Simulation summary

r2SCAN with independent particles and HSE06's gap gives Hg6TaTe4F9 (R3) an electronic permittivity by independent particles of 3.95, a Abbe number of 11.2, a spread of the onset of absorption between polarisations of 0.06 eV and an absorption coefficient at 589 nm of 0.00 per μm.

isotropic Eliashberg theory in PBEsol gives NbTcSb (F-43m) a superconducting temperature by isotropic Eliashberg theory of 13.4 K.

Measurements on Bi2Te3 (R-3m) find a thermal conductivity of 1.7 W/(m K) (300 K). Boltzmann equation in r2SCAN+rVV10 predicts that rhombohedral Bi2Te3 (temperature: 300) has a mean lattice thermal conductivity in r2SCAN with dispersion forces at 300 K of 1.73 W/(m K).

PBEsol, Reuss's bound at 300 K predicts that TaNb4Sb2Te2 (Cm) has a Reuss bulk modulus at 300 K by PBEsol of 101.1 GPa.